Compound & Space group & Case & Method & Remark & Result & experiment \\
\hline
Hf2SiAs3 & P-4m2 & Pb substituting for As (8-fold site), 1 in 12 & r2SCAN & - & density of states within about 0.4 eV of the Fermi level 0.287 states/eV per atom & - \\
Na2Al2SiGe & P4mm & neutral Al vacancy, 24-atom cell, from the pure elements & PET-OMAD-S (machine-learned potential) & - & formation energy 1.53 eV & - \\
FeB-type TiSi(100) slab & - & 6.5 Å thick film & LDA & - & work function 3.28 eV & - \\
ordered TaAs0.5P0.5(100) slab & Imm2 & 8.4 Å thick film & PBEsol & - & density of states within about 0.2 eV of the Fermi level 0.554 states/eV per atom & - \\
FeSi-type ZrSb & - & - & PET-MAD-S 1.6 (machine-learned potential) & - & volume 23.0 Å³/atom & - \\
TiO2 & P6222 & - & Buckingham (force field) & - & volume 21.4 Å³/atom & TiO2 (P42/mnm): volume 10.40 Å³/atom (diffraction) \\
In2Si2O7 & C2/m & (110) surface, 15.4 Å film & LDA & - & computed band gap 2.50 eV & - \\
Mo4S7Se & P3m1 & In substituting for Mo (site 3 of 4), 1 in 16 & r2SCAN & doubtful: it includes the strain energy of another functional's geometry & substitution energy 5.49 eV & - \\
NbMoS3Se & P3m1 & As substituting for Se, 1 in 4 & PBE+D3(BJ) & - & substitution energy 1.52 eV & - \\
Al3N2As & Imm2 & neutral antisite As on the Al sublattice (4-fold site), 30-atom supercell, referenced to the pure elements & PBE+D3(BJ) & doubtful: it includes the strain energy of another functional's geometry & formation energy 2.41 eV & - \\
t-Te & - & - & r2SCAN+D3(BJ) & - & lattice constant a 4.465 Å; lattice constant c 5.940 Å & a = 4.457, c = 5.927 Å (A8 (Se type), hexagonal, 298 K) \\
chalcopyrite CuInS2(110) slab & I-42d & 7.9 Å thick film & PBE & - & electron affinity 4.42 eV & CuInS2 (chalcopyrite, I-42d): electron affinity 4.04 eV \\
Ni3Sn4(001) slab & C2/m & 5.0 Å thick film & LDA & - & density of states within about 0.2 eV of the Fermi level 0.695 states/eV per atom & - \\
ordered Ca0.5Ba0.5HfO3 & Amm2 & - & PBEsol & - & formation energy -3.46 eV/atom & - \\
ordered InP0.5Sb0.5 & R3m & - & PET-OMat-S (machine-learned potential) & - & shear modulus (Hill average) 20.47 GPa; Young's modulus (Hill average) 53.06 GPa; elastic constant C11 75.27 GPa; elastic constant C12 28.08 GPa; elastic constant C13 24.20 GPa; elastic constant C33 86.91 GPa & - \\
body-centered cubic V & - & - & WC & - & computed band gap 0.00 eV & band gap 0 eV (a metal, no gap) \\
Cu2NiSn & Ama2 & - & PBE & - & volume 14.0 Å³/atom & Cu2NiSn (Fm-3m): volume 13.26 Å³/atom (diffraction) \\
InTe & P63/mmc & atomically thin sheet, 1L & PBE+D3 & - & computed band gap 1.46 eV & InTe (P63/mmc): band gap 1.8 eV (film, 2 layers, scanning tunnelling spectroscopy) \\
quartz-type GeO2 & - & N at the O position, doped with 5.56% nitrogen & PBEsol & - & lattice constant a 5.006 Å; lattice constant c 5.710 Å; mean distance from the doped site to its 2 nearest neighbours 1.853 Å; change in volume per atom 0.082 % & - \\
Ti2NbAl5 & Pmm2 & neutral Al vacancy (site 3 of 5), -3% biaxial strain in the (100) plane ({100} in the parent tetragonal cell), 32-atom supercell, referenced to the pure elements & MACE-MPA-0 (machine-learned potential) & - & formation energy 1.47 eV & - \\
WSSe & - & atomically thin sheet & HSE06 & - & computed widest gap near the Fermi level 2.131 eV; computed gap between filled and empty levels 2.131 eV & - \\
NbMoS4 & C2/m & atomically thin sheet, 1L & PET-OMAD-S (machine-learned potential) & doubtful: it includes the strain energy of another functional's geometry & formation energy -1.05 eV/atom & - \\
ordered Sc0.6In0.4N(110) slab & I4/mmm & 6.8 Å thick film & PBEsol & - & computed band gap 0.77 eV & - \\
tetragonal SiS2 & I-42d & (110) surface, 8.0 Å film & PBEsol & - & electron affinity 4.43 eV & - \\
CrNiSe2 & P-3m1 & N at the Se position, 1-in-18 replacement & PET-OMat-S (machine-learned potential) & - & substitution energy 1.14 eV & - \\
Ta2NbSi6(001) slab & C222 & 13.1 Å thick film & r2SCAN & - & surface energy 2.55 J/m2 & - \\
hexagonal MgB2 & - & - & r2SCAN & - & density of states within about 0.2 eV of the Fermi level 0.219 states/eV per atom; mean Fermi velocity 8.731 10⁵ m/s & - \\
rutile-type SiO2 & - & neutral native O interstitial, 24-atom supercell & LDA & - & largest shift of a host atom 0.785 Å & - \\
AuGaPAs(11-20) slab & R3m & 3.9 Å thick film & PBEsol & doubtful: it includes the strain energy of another functional's geometry & surface energy 0.58 J/m2 & - \\
ordered Hf0.75Ti0.25S2 & - & atomically thin sheet & r2SCAN & - & electron affinity 5.47 eV & - \\
NbVO5 & Cc & neutral Nb vacancy, 28-atom supercell, referenced to the pure elements & LDA & doubtful: it includes the strain energy of another functional's geometry & formation energy 17.87 eV & - \\
SrCaTiRuO6 & Pmmm & - & r2SCAN+rVV10 & - & magnetic moment 0.09 μB/atom & - \\